{"compound": "In3Zr10Sb3", "space_group": "P-62m", "method": "r2SCAN meta-GGA", "energy of formation [eV/atom]": -0.6}
{"compound": "Dy2CO", "space_group": "C2/c", "method": "r2SCAN meta-GGA", "energy of formation [eV/atom]": -2.0}
{"compound": "BiPtSe", "space_group": "P213", "method": "r2SCAN+rVV10", "energy of formation [eV/atom]": -0.4}
{"compound": "Ac5GeTe4", "space_group": "I4/m", "method": "r2SCAN+rVV10", "contrast of the reflectance between polarisations at 555 nm [points]": 1}
{"compound": "Ga3Sc10Sb3", "space_group": "P-62m", "method": "r2SCAN meta-GGA", "remark": "the magnetic order is undecided", "largest atomic moment [μB]": 0.09, "magnetisation [T]": 0.03, "size of the spin polarisation at Fermi level [%]": 9, "lead of parallel spins over the best other order [meV per magnetic atom]": 1}
{"compound": "HfSnSi4O12", "space_group": "C2/c", "method": "r2SCAN, of the electrons alone, at long wavelengths", "birefringence": 0.029, "refractive index": 1.693}
{"compound": "SiTeS", "space_group": "P-1", "system": "(10-1) surface", "method": "r2SCAN meta-GGA", "surface energy [J/m2]": 0.0}
{"compound": "NbMnCu6Se8", "space_group": "F-43m", "method": "r2SCAN meta-GGA", "shear modulus [GPa]": 22, "Young's modulus [GPa]": 55}
{"compound": "Mo6Ta5Hf", "space_group": "Immm", "system": "(101) surface", "method": "r2SCAN+rVV10", "work function [eV]": 4.1}
{"compound": "pyrochlore yttrium pyrogermanate", "space_group": "Fd-3m", "method": "r2SCAN meta-GGA", "shear modulus [GPa]": 124, "Young's modulus [GPa]": 312}
{"compound": "PbBaSi2O6", "space_group": "Cmcm", "method": "an optimally tuned hybrid (PBE-based, with a spin-orbit correction)", "calculated excess of the least direct gap over the band gap, by the optimally tuned hybrid [eV]": 0.30}
{"compound": "MgCu2SiSe2S2", "space_group": "C2", "method": "r2SCAN+rVV10", "shear modulus [GPa]": 29, "Young's modulus [GPa]": 76}
{"compound": "KLiSO4", "space_group": "Pna21", "method": "r2SCAN meta-GGA", "highest vibration at Γ, without the longitudinal shift [cm⁻¹]": 1195, "strongest Raman line between 700 and 1400 cm⁻¹ [cm⁻¹]": 1001, "scattering efficiency of the strongest Raman line between 700 and 1400 cm⁻¹ [10⁻⁹ per cm and steradian]": 53.4, "share of the strongest Raman line between 700 and 1400 cm⁻¹ in the spectrum's area [%]": 54, "scattering efficiency of all the Raman lines between 700 and 1400 cm⁻¹, longitudinal ones aside [10⁻⁹ per cm and steradian]": 64.5}
{"compound": "ordered Mg0.125Zn0.875O", "space_group": "P3m1", "system": "(11-20) surface", "method": "r2SCAN meta-GGA", "surface energy [J/m2]": 1.2}
{"compound": "GaMn3Cr2", "space_group": "P-3m1", "method": "r2SCAN meta-GGA", "width of the hyperbolic range of photon energy [eV]": 0.00, "chroma C*": 9, "lightness L*": 68, "redness a*": 7, "yellowness b*": -6, "least plasma energy over polarisations [eV]": 3.55}
{"compound": "SrSnP2O8", "space_group": "C2/c", "method": "r2SCAN meta-GGA", "density [g/cm³]": 4.10, "energy above competing phases [meV/atom]": -13, "cohesive energy [eV/atom]": 5.46, "lab value": "density = 4.146 g/cm³ (single crystal, 298 K, X-ray density, single-crystal X-ray diffraction)"}
{"compound": "Ti3Ba4O10", "space_group": "Fmm2", "method": "DD-r2SCANH with spin-orbit coupling", "excess of the least direct gap over the band gap by DD-r2SCANH [eV]": 0.18}
{"compound": "CdSiP2", "space_group": "I-42d", "system": "temperature: 300, grain: 1", "method": "r2SCAN meta-GGA", "lattice thermal conductivity in its best direction at 300 K by the Boltzmann equation in r2SCAN [W/(m K)]": 13.37, "mean lattice thermal conductivity with one isotope of each element at 300 K by the Boltzmann equation in r2SCAN [W/(m K)]": 13.33, "share of the heat-carrying phonons' scattering that is by four-phonon collisions at 300 K by the Boltzmann equation in r2SCAN [%]": 10.1, "free path beyond which half of the heat is carried at 300 K by the Boltzmann equation in r2SCAN [nm]": 401.4, "lattice thermal conductivity along a at 300 K by the Boltzmann equation in r2SCAN [W/(m K)]": 13.37, "lattice thermal conductivity along b at 300 K by the Boltzmann equation in r2SCAN [W/(m K)]": 13.37, "lab value": "thermal conductivity = 13.6 W/(m K) (295 K)"}
{"compound": "Pt3Si2", "space_group": "I4/mmm", "method": "r2SCAN meta-GGA", "net moment [μB/atom]": 0.0}
{"compound": "CuZr2", "space_group": "I4/mmm", "system": "(107) surface", "method": "r2SCAN meta-GGA", "work function [eV]": 3.7}
{"compound": "Bi2OsSc6", "space_group": "P-62m", "method": "r2SCAN meta-GGA", "shear modulus [GPa]": 43, "Young's modulus [GPa]": 109}
{"compound": "TaDyCa2O6", "space_group": "P21/c", "method": "r2SCANh", "remark": "4f levels left out", "calculated band gap [eV]": 5.5}
{"compound": "ZnSbAs", "space_group": "R3m", "method": "HSE06, intrinsic part, bands filled at 300 K", "spin Hall conductivity in HSE06 [ħ/e S/cm]": 454, "spin Hall conductivity in HSE06 with the spin along its own flow [ħ/e S/cm]": 200}
{"compound": "PTeSe3", "space_group": "P21/m", "method": "r2SCAN+rVV10", "volume [Å³/atom]": 26}